First-principles data

[LDA] Sn2CSi5 [#8] (remark: doubtful: it includes the strain energy of another functional's geometry): energy of formation = 0.37 eV per atom
[LDA] B2 RuSc [#221]: energy of formation = -0.56 eV per atom [expt.: formation enthalpy = -89 kJ/mol (powder, direct synthesis calorimetry)]
[LDA] cubic BaZrO3 [Pm-3m] (remark: doubtful): static permittivity = 55.1 [expt.: static permittivity = 43 (perovskite, 298 K)]
[PBEsol] CdMgSSe [#25]: mean electron mass = 0.16 electron masses
[r²SCAN] GaNbS2Se2, ultrathin sheet: calculated smallest direct gap = 0.385 eV
[Stillinger-Weber (force field)] ordered Hg0.5Zn0.5Se [#156], (10-10) plane strained biaxially by +1.6%: energy relative to the unstrained cell = 3.761 meV/atom, mean in-plane stress, positive in tension = 1.454 GPa
[PBEsol] Cr2CN [R-3m], spins alternating (11-20) planes: density = 6.480 g/cm³, mean distance to the nearest neighbour = 1.996 Å
[TPSS] CrReO6 [#99]: density of states within about 0.2 eV of the Fermi level = 0.282 states/eV per atom
[PBE] LaScAl2O6 [#121] (remark: without LO-TO splitting): top optical phonon = 746 cm⁻¹
[LDA] HgIn2Te4 [Fmm2]: energy relative to the I-4 order = 0.428 meV/atom
[PET-MAD-S 1.6 (machine-learned potential)] LaSnPt2 [P4/mmm]: volume = 21.4 Å³ per atom
[HSE06] CuAlSSe [#160] (remark: doubtful: the step to a band edge, which was taken from another method's bands, may not hold here): calculated smallest direct gap = 1.378 eV
[PBE+U] Cs4Mg3CoF12 [#166]: net moment = 0.15 μB per atom
[PET-OMat-S (machine-learned potential)] NbMoSi [#189]: energy of formation = -0.53 eV per atom
[PBE] TiTaNb5Ru7 [#38]: volume = 15.8 Å³ per atom
[r²SCAN] PdAu4Cu3Sn4 [#12], uniaxially strained by -2.4% along [001]: density of states within about 0.4 eV of the Fermi level = 0.317 states/eV per atom, uniaxial stress, positive in tension = -2.747 GPa
[GLLB-SC] Ga2AlAs3 [#156], (0001) plane strained biaxially by -1.2%: hole mass (harmonic mean over directions) = 0.194 m_e
[LDA] Pd3AgCu2Sn2 [#6], (001) plane strained biaxially by +1.6%: density of states within about 0.2 eV of the Fermi level = 0.402 states/eV per atom
[GW (G0W0@PBEsol)] ordered LiCl0.5Br0.5 [#156]: calculated smallest direct gap = 7.719 eV
[PBEsol0] ordered Sc0.75In0.25N [#15]: calculated band gap = 2.82 eV
[PBE0] ScPb2NbO6 [#38], (001) plane strained biaxially by +2%, remaining dimensions unchanged: calculated band gap = 4.58 eV [expt.: unstrained ScPb2NbO6 (alloy, Pm-3m): band gap = 3.2 eV (optical absorption edge)]
[PBEsol] Nb2MoO6 [P42/mnm], -1.5% uniaxial strain along [001]: volume = 11.3 Å³ per atom
[optB88-vdW] ordered W0.5Mo0.5Se2, ultrathin sheet: mean electron mass = 0.47 electron masses
[LDA] Y2O3 [#167]: calculated smallest direct gap = 4.431 eV [expt.: Y2O3 (Ia-3): band gap = 5.7 eV]
[PET-OMat-S (machine-learned potential)] MnCoAlSn [#216]: energy of formation = 0.14 eV per atom
[PBEsol] zinc-blende HfC: shear modulus (Hill average) = 21.72 GPa, Young's modulus (Hill average) = 62.43 GPa, elastic constant C11 = 171.7 GPa, elastic constant C12 = 163.4 GPa, elastic constant C44 = 54.09 GPa [expt.: HfC (Fm-3m): shear modulus = 179 GPa (ceramic, 298 K, self-bonded sintered compact); HfC (rock salt, Fm-3m): Young's modulus = 424 GPa]
[mBJ] RbCuMnS2 [I-4m2], -4.5% biaxial strain in the (001) plane: net moment = 1.00 μB per atom
[PBE] AgCrWS4 [P2/m]: density of states within about 0.2 eV of the Fermi level = 0.308 states/eV per atom, spin polarisation near the Fermi level = -40.65 %, largest spin moment on one atom = 2.248 μB
[PBEsol] InGaAl2Sb4 [#160]: energy of formation = -0.09 eV per atom
[PBEsol] InGa3B2As6 [#156]: density = 5.400 g/cm³, mean distance to the nearest neighbour = 2.283 Å, lattice constant a = 3.822 Å, lattice constant c = 19.32 Å, mean distance from the As site to its first shell of neighbours = 2.344 Å
[PBE] TaTi3Si4 [Pmmm], +3% uniaxial strain along [100]: calculated band gap = 0.00 eV
[PBEsol] Ti2W5 [#69], uniaxially strained by +1% along [100]: calculated band gap = 0.00 eV